hematite (ferric oxide) by PBE0 → calculated smallest direct band-gap energy Eg,dir 4.20 eV, crystallographic density Dx 5.29 g cm⁻³; vs measured: smallest direct gap = 2.58 eV (corundum, photoelectrochemical spectral response), density = 5.1 g/cm³ (hematite, natural mineral)
Ba₃Br₁₀Ra₂ (Amm2) by HSE06 → calculated smallest direct band-gap energy Eg,dir 4.96 eV
F₄O₂P₂ (Cm) by r2SCAN+D4 → calculated smallest direct band-gap energy Eg,dir 6.10 eV
CdClO₂Tl (C2/m) by HSE06 → calculated smallest direct band-gap energy Eg,dir 2.23 eV, crystallographic density Dx 7.04 g cm⁻³, energy above the lowest-energy combination of other phases 14 meV per atom
europium(II) sulfate (I4₁/a) by r2SCAN → calculated smallest direct band-gap energy Eg,dir 2.06 eV
RbTe (Pbam) by HSE06 → calculated smallest direct band-gap energy Eg,dir 1.74 eV
MoNICl2 (P-1) by HSE06 → calculated smallest direct band-gap energy Eg,dir 1.54 eV
MnCr2O4 (Fd-3m) by r2SCAN → calculated smallest direct band-gap energy Eg,dir 2.07 eV; vs measured: band gap = 2.5 eV (single crystal, 10 K, optical conductivity onset from reflectivity)
P4Se2S2 (Cmc21) by r2SCAN+D4 → calculated smallest direct band-gap energy Eg,dir 2.04 eV
Au₂LiRbTe₂ (Cmme) by HSE06 → calculated smallest direct band-gap energy Eg,dir 1.97 eV
Cu₂NiO₃ (P1̄) by r2SCAN → calculated smallest direct band-gap energy Eg,dir 0.78 eV
Bi₄Ni₃Th₃ (I4̄3d) by HSE06 → calculated smallest direct band-gap energy Eg,dir 1.21 eV